DFT results

NaInTe (Cmcm, no. 63) was studied in CAM-B3LYP (remark: doubtful), where its calculated minimum vertical band gap equals 2.873 eV. Within PBE0, Mg4Sn3S7 (Imm2, no. 44) is found to have a calculated minimum vertical band gap of 1.708 eV. In the lab, unstrained Ta2O5 (Amm2) shows a band gap of 4.0 eV (powder, diffuse reflectance). Within DFT (r2SCAN), tantalum(V) oxide (Ta2O5) (Pmmn, no. 59) (uniaxial strain ε = -0.5% along [100]) is found to have a calculated minimum vertical band gap of 3.275 eV. Within evGW0@r2SCAN, SnSb2Te4 (R-3m, no. 166) (uniaxial strain ε = +1.5% along [1-100]) (remark: doubtful) is found to have a calculated minimum vertical band gap of 0.359 eV. In experiments on unstrained LuVO4 (I41/amd), the band gap is 3.8 eV (single crystal). scheelite-type lutetium orthovanadate (uniaxial strain ε = +3% along [110]) was studied in MS1, where its calculated minimum vertical band gap equals 2.806 eV. Os4Si3Ge3 (C222) was studied in hybrid DFT (HSE06), where its calculated minimum vertical band gap equals 1.383 eV. Within SCAN+rVV10, carbon ditelluride (CTe2) (Cmce, no. 64) (under 0.5 GPa) is found to have a calculated minimum vertical band gap of 0.544 eV. Hf3SiO8 (I-42m) was studied in vdW-DF, where its calculated minimum vertical band gap equals 4.670 eV.